DFT results

Compound; Symmetry; System; Functional; Remark; Result; lab value
Au2ScAl; Fm-3m; -; RPBE; -; lattice constant a 6.654 Å; a = 6.526 Å (polycrystal, powder X-ray diffraction)
trimolybdenum silicide (Mo3Si); Pm-3n; interstitial Cl atom; PBEsol; "not checked against measurements; a host atom left its site as it relaxed"; "formation energy relative to that of Cl's most stable site (extreme Mo-rich limit, where a native defect costs no energy) 4.61 eV; formation energy relative to that of Cl's most stable site (extreme Si-rich limit, where a native defect costs no energy) 4.21 eV; formation energy relative to that of Cl's most stable site (chemical potentials midway between their two extremes) 3.74 eV"; -
the gas-phase reaction GeH4 → GeH2 + H2; -; -; ωB97M-V//PBE0-D3(BJ); this method missed its lab check; "activation enthalpy at 298 K (one step) 208.0 kJ/mol; Gibbs energy of activation at 298 K and 1 bar (one step) 201 kJ/mol; Gibbs energy of activation at 500 K and 1 bar (one step) 197 kJ/mol; Gibbs energy of activation at 700 K and 1 bar (one step) 193 kJ/mol"; -
wurtzite-structure GaN containing 25 at.% magnesium and 25 at.% zirconium relative to total cations; -; σ = 0, single SQS configuration, Ga24Mg12Zr12N48; PBEsol; the same calculation in HSE06 missed its lab check; theoretical band gap (counting any defect levels) 1.78 eV; -
bare Ru(0001) versus methylated amorphous SiO2 (a model of SiOCH), with 2.8 Si-CH3 and 1.4 OH per nm²; -; "initial uptake of bis(acetylacetonato)dicarbonylruthenium after the inhibitor aniline (100 Pa; a full layer wherever it stays), precursor at 10 Pa"; transition-state theory on r2SCAN+rVV10 (no better than guessing on published processes); "this method missed its lab check on sticking probabilities; first steps on ideal surfaces, not a film's selectivity; one patch of a glass that a learned potential made; the slab may have a lower form; this approach missed its lab check on selectivity; uptake on Ru(0001) may be too high; uptake on SiOCH is rough"; "log10 of the uptake rate on Ru(0001) over that on SiOCH (250 °C) 10.6; log10 of the uptake rate on Ru(0001) over that on SiOCH (350 °C) 10.0"; -
clean (111) surface of copper; -; "bis(cyclopentadienyl)cobalt adsorbed on a full inhibitor layer of acetic acid (bound by AcOH → C2H3O2* + ½ H2; 6.7 per nm²), surface cell area 1.48 nm²"; transition-state theory on rev-vdW-DF2//r2SCAN+rVV10; "not checked against measurements; with estimated vibrations"; log10 of the rate constant of molecular desorption in s⁻¹ (150 °C) 12.5; -
p(2×1)-O/Mo(110) (0.5 ML, threefold hollow); -; "C atom (in C4H10Ga; bonded to 3 H and C; one of 2 alike) of reacted GaEt3 (split into C4H10Ga (on O) and C2H5 (on Mo)), surface coverage 0.89 nm⁻²"; r2SCAN ΔSCF on r2SCAN+rVV10 geometries; "not checked against measurements; other products may be lower; the hole is probably overscreened in this small cell"; "core-level C 1s binding-energy shift (relative to C bonded to 3 H and C in gaseous GaEt3, after adding the adsorbate-free surface's work function) -0.32 eV; final-state (screening) part of the C 1s shift (relative to C bonded to 3 H and C in gaseous GaEt3, after adding the adsorbate-free surface's work function) -1.47 eV"; -
Cu at the Σ11 (113)[1-10] symmetric tilt grain boundary in fcc Ir; -; substituting for Ir, 2.72 solute atoms per nm²; PBEsol + SOC + Landauer transport; "the same calculation in r2SCAN missed its lab check on pure metals' clean boundaries; may not be converged"; "specific resistance added to the clean boundary's 0.128 fΩ m²; specific resistance 0.457 fΩ m²; mean electron reflection probability 46.9 %; Landauer conductance per area 1.028 ×10¹⁵ S/m²"; -